Simulation summary

Crystal, Space group, Method, Formation energy per atom [eV atom⁻¹], measured
WHfO4, C2/m, r²SCAN, -2.81, -
Al3Fe3Mn2, Cm, r²SCAN, -0.20, -
SbSiTe3, R-3, r2SCAN+D4, -0.14, -
FeTi3As2, P2_1/m, r²SCAN, -0.81, -
Ti4InN3, P6_3/mmc, r²SCAN, -1.59, -
NiFe3, Cmmm, r²SCAN, -0.03, -
beta′-ZnCu, -, r²SCAN, -0.11, formation enthalpy = -23.9 kJ/mol
C6ON2S4F, Cmc21, r2SCAN+rVV10, 0.00, -
V9NiO15, P-1, r2SCAN+U, -2.40, -
TlSm, P4/mmm, r2SCAN+rVV10, -0.52, -
AlMnTa, Cmcm, r²SCAN, -0.32, -
lutetium nickelate perovskite, P2_1/c, HSE06, -2.37, -
Mn8Ba8O21, Pm, r²SCAN, -2.60, -
Cu4MgY, F-43m, r²SCAN, -0.22, -
CuTi4O2, Cmcm, r²SCAN, -1.66, -
mu-Fe7Nb6, -, r²SCAN, -0.03, -